DFT results

compound & symmetry & system & functional & remark & result & experiment \\
\hline
orthorhombic NaLi$_{2}$F$_{3}$ & Immm & P = 3 GPa & GGA-PBE & - & volume 9.7 Å³/atom & - \\
trigonal PbGeP$_{2}$ & P3m1 & - & r²SCAN+D3(BJ) & - & formation energy from the elements 0.08 eV/atom & - \\
tetragonal KCoF$_{3}$ & P4/mmm & P = 3 GPa & r2SCAN meta-GGA & - & net magnetic moment μ 0.00 Bohr magnetons per atom & - \\
orthorhombic HfZr$_{2}$TaMo$_{2}$ & Imm2 & - & SevenNet-l3i5 (machine-learned potential) & - & volume 19.6 Å³/atom & - \\
tetragonal GeSc$_{2}$Se$_{2}$Te$_{2}$ & I$\bar{4}$m2 & +0.75% [100] uniaxial strain & GGA-PBE & - & volume 26.8 Å³/atom & - \\
zinc-blende GaSb & F-43m & - & GGA-PBE & - & G$_{VRH}$ 28.59 GPa; Hill Young's modulus E$_{H}$ 70.70 GPa; elastic tensor component C$_{11}$ 71.73 GPa; elastic tensor component C$_{12}$ 31.18 GPa; elastic tensor component C$_{44}$ 35.99 GPa; ν$_{H}$ 0.236 & shear modulus 35.4 GPa (zincblende, isotropic polycrystal average), Young's modulus 85 GPa (polycrystal, 298 K), C11 88.5 GPa (cubic, 298 K), C12 40.33 GPa (cubic, single crystal, 298 K), C44 44.4 GPa, Poisson's ratio 0.248 (isotropic average of measured elastic constants) \\
cubic Ti$_{3}$InN & Pm$\bar{3}$m & +2.25% [110] uniaxial strain & GGA-PBEsol & without LO-TO splitting & maximum zone-center phonon frequency (no LO-TO splitting) 622 1/cm & - \\
tetragonal ordered Rh$_{3}$Ge$_{0.5}$Si$_{0.5}$ & P4/mmm & - & PET-OMat-S (machine-learned potential) & without LO-TO splitting & maximum zone-center phonon frequency (no LO-TO splitting) 251 1/cm & - \\
FePd3B4 & Pm & - & PET-OMat-S (machine-learned potential) & without LO-TO splitting & maximum zone-center phonon frequency (no LO-TO splitting) 893 1/cm & - \\
ZrTiSi2 & Pmmn & - & GGA-PBEsol & - & volume 16.2 Å³/atom & - \\
trigonal YScInN$_{3}$ & P3m1 & - & SevenNet-0+D3(BJ) (machine-learned potential) & - & volume 12.7 Å³/atom & - \\
trigonal ScLuO$_{3}$ & P3m1 & (0001) in-plane biaxial strain of +1.6% & GGA-PBEsol & - & lowest zone-center optical phonon frequency (negative if imaginary) 150.2 1/cm; average high-frequency dielectric constant 4.788; long-wavelength index of refraction (isotropic average) 2.188; birefringence n$_{∥}$ − n$_{⊥}$ relative to the optic axis -0.051 & - \\
Mn6AlGaC2 & Fm-3m & -1.6% uniaxial strain along [111] & GGA-PBE & - & spin polarisation near the Fermi level -38.33 %; largest on-site spin moment 1.331 μB; strain energy 2.534 meV atom⁻¹; uniaxial tensile stress (negative in compression) -4.423 GPa & - \\
rhombohedral B$_{2}$NP & R3m & - & GGA-PBE & - & lattice parameter a 2.914 Å; c lattice constant 14.47 Å; ρ$_{calc}$ 3.118 g cm⁻³; mean nearest-neighbour (NN) spacing 1.694 Å; min. P–1NN distance 1.854 Å; longest center-to-vertex distance in the P coordination polyhedron 1.965 Å & - \\
trigonal ordered W$_{0.5}$Mo$_{0.5}$N & P3m1 & P = 6 GPa & r2SCAN meta-GGA & - & calculated bandgap energy 0.00 eV & - \\
rhombohedral GeSb$_{2}$Se$_{2}$Te$_{2}$ & R$\bar{3}$m & - & r²SCAN+rVV10 & doubtful & density of states within about 0.2 eV of the Fermi energy 0.062 states/eV per atom & - \\